Calculations on orthorhombic BaCaSn [#62] with HSE06 hybrid DFT yield an energy of formation of -0.77 eV per atom. With r2SCAN meta-GGA, we obtain for trigonal BiSb2Te3(0001) [#164] a surface energy of 0.04 J/m². Calculations on trigonal ordered Mg0.125Zn0.875O [#156] with r2SCAN meta-GGA yield an energy of formation of -1.79 eV per atom. With r2SCAN+U, we obtain for a (010)-oriented surface of monoclinic MgMnO(PO4) [#9] (remark: with the NH3 split) an adsorption energy of NH3 on a metal or metalloid ion of -1.53 eV. With r2SCAN+rVV10, we obtain for tetragonal palladium monoselenide (PdSe) [#84] (face: (1 1 0), rich: Se) a surface energy of the lowest termination of (110) at the Se-rich limit of 0.64 J/m². With r2SCAN meta-GGA, we obtain for orthorhombic ordered Cd0.2Zn0.8Te0.8S0.2(152) [#44] a surface energy of 0.34 J/m². Calculations on AlSiTe3 [P-31m] with HSE06 hybrid DFT yield a net moment of 0.00 μB per atom. Calculations on Sc4HfN5 [Immm] with RPBE yield an adsorption energy of N by RPBE of 1.09 eV. Calculations on Sc4TiN4 [R-3m] with r2SCAN meta-GGA yield a shear modulus of 86 GPa and a Young's modulus of 219 GPa. With r2SCAN+rVV10, we obtain for orthorhombic Ba2GaGe [#38] a volume of 33.6 Å³ per atom. Calculations on a (101)-oriented surface of orthorhombic zirconium diarsenide (ZrAs2) [#62] with r2SCAN meta-GGA yield a work function of 4.05 eV. Calculations on rhombohedral FeSn(BO3)2 [#148] with r2SCAN+U yield a shear modulus of 66 GPa and a Young's modulus of 174 GPa. Calculations on orthorhombic ordered UGe1.5Si1.5 [#47] with r2SCAN meta-GGA yield a shear modulus of 75 GPa and a Young's modulus of 181 GPa. Calculations on orthorhombic caesium triborate (CsB3O5) [#19] with r2SCAN meta-GGA yield a bulk modulus of 27 GPa. With r2SCAN meta-GGA, we obtain for monoclinic Sc(TeO3)F [#11] an energy of formation of -2.56 eV per atom. Calculations on Ti5Ir [Cmmm] with DFT (PBEsol) yield an energy of formation of -0.31 eV per atom. With r2SCAN meta-GGA, we obtain for rhombohedral Fe2Co2Al [#166] an energy of formation of -0.28 eV per atom. With r2SCAN meta-GGA, we obtain for FeSi-type RuGe(201) a surface energy of 1.87 J/m². Calculations on tetragonal lithium titanosilicate (Li2TiSiO5) [#129] with r2SCAN+rVV10 yield an energy of formation of -2.99 eV per atom. Calculations on tetragonal Li2ZnSnO4(100) [#119] with PET-MAD, on structures that it relaxed and DFT didn't (remark: on (100), N next to Sn, H to O and Sn) yield a barrier to splitting adsorbed NH3 by a learned potential, which relaxed the structures of 0.60 eV and a transition-state energy for splitting NH3 by a learned potential, which relaxed the structures of -0.286 eV. With r2SCAN+rVV10, we obtain for tetragonal AgHg2AlS4 [#121] a hole mass in the lightest direction of 1.42 mₑ, a hole mass in the heaviest direction of 2.48 mₑ, a distance from the holes' edge to the other spin's of 0.00 eV and a holes' distance to the next band at their edge of 0.95 eV. With r2SCAN meta-GGA, we obtain for FeCo6Ge3 [P21/m] a density of 8.89 g/cm³, an energy above competing phases of 123 meV/atom, a cohesive energy of 4.47 eV/atom and a states at Fermi level of 0.39 per eV per atom. With r2SCAN meta-GGA, we obtain for HfGa [Fm-3m] a net moment of 0.00 μB per atom. Calculations on BaSrHfZrO6 [F-43m] with HSE06 hybrid DFT yield a volume of 14.4 Å³ per atom. When Sb2Se3 (Pnma) is measured, the bulk modulus is 32.7 GPa (powder, pressure-volume equation of state). Calculations on orthorhombic diantimony triselenide with r2SCAN+rVV10 yield a bulk modulus of 26 GPa. With r2SCAN meta-GGA, we obtain for cubic CaAu5 [#216] a net moment of 0.00 μB per atom. With HSE06 hybrid DFT, we obtain for monoclinic YBrF2 [#11] a calculated least direct gap of 5.44 eV. Experimentally, PbWO4 (P21/c) has a density of 8.46 g/cm³ (raspite, natural mineral, specific gravity). With r2SCAN meta-GGA, we obtain for raspite-type lead tungsten oxide a density of 8.31 g/cm³, an energy above competing phases of -62 meV/atom and a cohesive energy of 5.77 eV/atom. Calculations on trigonal La3Ga5HfO14 [#150] with r2SCAN meta-GGA yield an energy of formation of -2.89 eV per atom. With DFT-LDA, we obtain for orthorhombic Sc2CoCuSn2 [#26] a density of 7.23 g/cm³, an energy above competing phases of 45 meV/atom and a states at Fermi level of 0.56 per eV per atom. Calculations on In8BiAs7 [F-43m] with DFT (PBEsol) yield a volume of 29.3 Å³ per atom. Calculations on rhombohedral ordered Cd0.8Zn0.2Se [#160] with HSE06 with spin-orbit coupling yield an excess of the least direct gap over the band gap by HSE06 with spin-orbit coupling of 0.00 eV and a narrowing of HSE06's band gap by spin-orbit coupling of 0.14 eV.